First-principles data

Q: What does r2SCAN give for tetragonal AlGaCu2Co2Ti2 [P-4m2]?
A: The mean atomic volume is 13 Å³ per atom.

Task: estimate the PET-MAD-S 1.6 (machine-learned potential) result for trigonal palladium trifluoride [P321].
Answer: mean atomic volume 14 Å³ per atom
In experiments on PdF3 (P321), the volume is 13.03 Å³/atom (diffraction).

Q: What does SOGGA give for monoclinic Ti2ZrHfTe6 [Pm]?
A: The mean atomic volume is 25 Å³ per atom.

Q: What does SevenNet-l3i5 (machine-learned potential) give for tetragonal Pd8Fe [I4/mmm]?
A: The mean atomic volume is 15 Å³ per atom.

Task: estimate the HSE06 result for chalcopyrite cadmium silicon phosphide.
Answer: mean atomic volume 21 Å³ per atom

Q: What does PBEsol give for In4AlP3SbAs [Cm]?
A: The mean atomic volume is 26 Å³ per atom.

Task: estimate the SevenNet-0 (machine-learned potential) result for tetragonal BaLi2GeO4 [I-42m].
Answer: mean atomic volume 14 Å³ per atom

Task: estimate the r2SCAN result for orthorhombic GaAl5Ag2Ca2 [Amm2].
Answer: mean atomic volume 20 Å³ per atom

Task: estimate the r2SCAN result for monoclinic GaLa2N3 [C2/c].
Answer: mean atomic volume 16 Å³ per atom

Task: estimate the SevenNet-0 (machine-learned potential) result for tetragonal Ni4Sc5Mg [P4/mmm].
Answer: mean atomic volume 17 Å³ per atom

Task: estimate the PBEsol result for GaAl2BP4 [P3m1].
Answer: mean atomic volume 18 Å³ per atom

Task: estimate the r2SCAN result for Mg3Sc2Co2 [P2/m].
Answer: mean atomic volume 19 Å³ per atom